Simulation summary

formula	space group	system	measured	method	remark	result
TiMoNi	Fmmm	-	-	SevenNet-l3i5 (machine-learned potential)	doubtful: it relaxed to a cell whose proportions differ from the given one's by over 8%	shear modulus (VRH average) 34.67 GPa; aggregate Young's modulus Y (VRH) 97.81 GPa; Poisson's ratio from the Hill-averaged bulk and shear moduli 0.411; longitudinal wave velocity of the polycrystalline aggregate 5.407 km/s; transverse elastic wave velocity in the polycrystal 2.104 km/s; ΘD (elastic) 292.5 K
Al₃AsGa₂N₄	R3m	-	-	DFT-PBEsol	-	lowest optical phonon frequency at Γ (imaginary shown as negative) 30.43 cm-1
Ga₃Ni₂Pt	P4/mmm	-	-	BEEF-vdW	-	atomic volume 13.6 Å3/atom
rocksalt InN	Fm3̄m	-	InN (F-43m): highest zone-centre phonon 457 cm⁻¹ (film, Raman scattering)	optB88-vdW	without LO-TO splitting	maximum zone-center phonon frequency (no LO-TO splitting) 264 cm-1
Mg₆SeTe₅	R3	+3% (101̄0) biaxial strain, out-of-plane dimension fixed	-	DFT-r2SCAN	-	lowest optical phonon frequency at Γ (imaginary shown as negative) 46.89 cm-1
As₂GaInO₈	C2	-	-	r²SCAN+D3(BJ)-ATM	-	atomic volume 14.7 Å3/atom
La₆MnN₂Zn	I4/mmm	-	-	PBEsol+DMFT	-	largest local d moment surviving at long times in the paramagnet 3.689 μB; largest instantaneous d-shell magnetic moment 3.793 μB
AgNaTe	F4̄3m	-	-	DFT-PBEsol	-	c44 15.59 GPa; Poisson's ratio from the Hill-averaged bulk and shear moduli 0.339; longitudinal wave velocity of the polycrystalline aggregate 3.191 km/s; transverse elastic wave velocity in the polycrystal 1.575 km/s; ΘD (elastic) 177.2 K
Co₂Pb₂Sr	I4/mmm	cell parameters taken from SrCo₂Sn₂	-	DFT-PBEsol	without LO-TO splitting	maximum zone-center phonon frequency (no LO-TO splitting) 238 cm-1
NaCdAsO4	I-4	on the lattice of NaZnAsO4	-	DFT-r2SCAN	-	low-frequency dielectric constant 7.1
HfSi₂Ta₂Zr	Cm	-	-	PET-MAD-S 1.6 (machine-learned potential)	-	ΔEf -0.69 eV per atom
Cd₂GeN₄Si	I4̄	-	-	GAM	-	c33 176.0 GPa; c44 117.3 GPa; Poisson's ratio from the Hill-averaged bulk and shear moduli 0.263; longitudinal wave velocity of the polycrystalline aggregate 6.395 km/s; transverse elastic wave velocity in the polycrystal 3.628 km/s; ΘD (elastic) 510.9 K